{"compound": "double perovskite Ba2MgTeO6", "method": "r2SCAN", "ΔH_f [eV/atom]": -2.58}
{"compound": "anatase HfO2", "space_group": "I41/amd, No. 141", "system": "under uniaxial strain of +2% in the [001] direction, other dimensions fixed", "method": "HSE06+BSE", "exciton binding energy (lowest direct state) [eV]": 0.597, "E_X (lowest bright state) [eV]": 5.777, "refractive index at 589 nm including excitonic effects": 2.072, "experimental value": "unstrained HfO2 (phase not stated): refractive index = 1.95 (infrared)"}
{"compound": "SrPtTeO6", "space_group": "P312, No. 149", "system": "biaxially strained by -4.5% in the (0001) plane, cell otherwise fixed", "method": "r²SCANh+SOC", "calculated minimum direct band gap [eV]": 4.164}
{"compound": "LaAu2In2", "space_group": "I4/mmm, No. 139", "method": "PET-OMat-S (machine-learned potential)", "minimum optical phonon frequency ω_min at the Γ point (imaginary modes negative) [cm-1]": 32.65}
{"compound": "AgScSiSe4", "space_group": "I-4, No. 82", "method": "PET-MAD-S 1.6 (machine-learned potential)", "ΔH_f [eV/atom]": -0.85}
{"compound": "Ir5Al4Ge", "space_group": "P4/mmm, No. 123", "system": "uniaxial strain ∥ [110]: -1%", "method": "r2SCAN", "DOS near E_F (about ±0.2 eV) [states/eV per atom]": 0.283}
{"compound": "Na2AuH5", "space_group": "I4mm, No. 107", "method": "MGGAC", "calculated minimum direct band gap [eV]": 2.333}
{"compound": "Rb2InBiBr5Cl", "space_group": "P1", "method": "CAM-B3LYP", "calculated band gap E_g [eV]": 5.19}
{"compound": "Al4Sb3As", "space_group": "R-3m, No. 166", "system": "pressure: 3 GPa", "method": "PBEsol", "remark": "without LO-TO splitting", "highest optical phonon frequency at Γ [cm-1]": 295}
{"compound": "CaSr3Zn2", "space_group": "P4mm, No. 99", "system": "using the BaSr3Zn2 cell parameters", "method": "HISS", "calculated band gap E_g [eV]": 0.00}
{"compound": "Na2Li2ZrO4", "space_group": "C2/m, No. 12", "method": "SG4", "remark": "doubtful", "harmonic average of the effective mass of holes over crystal directions [m₀]": 1.405}
{"compound": "PbSc2GeO6", "space_group": "R3, No. 146", "method": "MACE-MPA-0 (machine-learned potential)", "compression modulus [GPa]": 137}
{"compound": "antifluorite K2O", "space_group": "Fm-3m, No. 225", "method": "evGW0@r²SCAN", "calculated band gap E_g [eV]": 3.42}
{"compound": "ZnO", "space_group": "F-43m, No. 216", "system": "uniaxial strain ∥ [001]: +1.2%", "method": "LDA", "volume per atom [A^3/atom]": 11.4, "experimental value": "unstrained ZnO (P63mc): volume = 11.90 Å³/atom (293 K, diffraction)"}
{"compound": "Mg2CdPd3Zn2", "space_group": "Immm, No. 71", "method": "vdW-DF3-opt1", "calculated band gap E_g [eV]": 0.00}
{"compound": "Na3LuBr6", "space_group": "R3, No. 146", "system": "using the Na3LuCl6 cell parameters", "method": "HSE06", "calculated band gap E_g [eV]": 5.87}
{"compound": "MgPb2SnS4", "space_group": "C2/m, No. 12", "method": "PET-OMat-S (machine-learned potential)", "Hill shear modulus [GPa]": 27.64, "VRH Young's modulus [GPa]": 70.54, "Poisson's ratio (Voigt–Reuss–Hill average)": 0.276, "polycrystalline longitudinal elastic wave velocity v_l [km/s]": 3.906, "speed of sound (shear waves, polycrystal) [km/s]": 2.172, "elastic Debye temperature θ_D [K]": 248.7}
{"compound": "Pd3TeS4Se", "space_group": "R3, No. 146", "method": "r²SCAN+rVV10", "remark": "doubtful: it includes the strain energy of another functional's geometry", "ΔH_f [eV/atom]": -0.31}
{"compound": "YMoN3", "space_group": "Ama2, No. 40", "method": "PET-MAD-S 1.6 (machine-learned potential)", "volume per atom [A^3/atom]": 14.7}
{"compound": "AgBiF4", "space_group": "I41/amd", "method": "PBEsol", "compression modulus [GPa]": 81}
{"compound": "Ga3Al4As7", "space_group": "I-4m2", "method": "r2SCAN", "remark": "without LO-TO splitting", "highest optical phonon frequency at Γ [cm-1]": 396}
{"compound": "Co4PtNi", "space_group": "P6/mmm, No. 191", "method": "PET-OMat-S (machine-learned potential)", "remark": "without LO-TO splitting", "highest optical phonon frequency at Γ [cm-1]": 277}
{"compound": "half-Heusler TiIrAs", "method": "PBEsol", "harmonic average of the effective mass of holes over crystal directions [m₀]": 0.416, "Hill shear modulus [GPa]": 65.31, "VRH Young's modulus [GPa]": 175.4, "elastic stiffness coefficient c11 [GPa]": 249.3, "elastic stiffness coefficient c12 [GPa]": 153.9}
{"compound": "Bi2AsN", "space_group": "P4/mmm, No. 123", "method": "optB88-vdW", "remark": "without LO-TO splitting", "highest optical phonon frequency at Γ [cm-1]": 136}
{"compound": "Cs5F4Cl", "space_group": "C2/m, No. 12", "method": "PBEsol", "average electron effective mass [m₀]": 0.41}
{"compound": "PbInFeF6", "space_group": "P3m1", "method": "r2SCAN", "harmonic average of the effective mass of holes over crystal directions [m₀]": 1.986, "maximum spin magnetic moment on a single atom [μB]": 4.109}
{"compound": "Pt2Te", "space_group": "P63/mmc, No. 194", "system": "under uniaxial strain of +4.5% in the [1-100] direction, other dimensions fixed", "method": "BEEF-vdW", "DOS near E_F (about ±0.2 eV) [states/eV per atom]": 0.532}
{"compound": "Mo2CuC", "space_group": "P63/mmc, No. 194", "method": "MS-B86bl", "ΔH_f [eV/atom]": 0.16}
{"compound": "MgZnGe2P4", "space_group": "I-4", "method": "HSE06", "calculated minimum direct band gap [eV]": 2.091}
{"compound": "ZnGeN2", "space_group": "I-42d", "method": "LDA", "minimum optical phonon frequency ω_min at the Γ point (imaginary modes negative) [cm-1]": 174.8}
{"compound": "GaIn2BAs4", "space_group": "P3m1, No. 156", "method": "PET-OMAD-S (machine-learned potential)", "ΔH_f [eV/atom]": 0.06}
{"compound": "AgBiOTe", "space_group": "P4/nmm, No. 129", "system": "strained +1.5% in shear between [001] and [110]", "method": "PBEsol", "strain-induced change in total energy [meV/atom]": 0.504, "shear stress τ [GPa]": 0.528, "DOS near E_F (about ±0.2 eV) [states/eV per atom]": 0.059}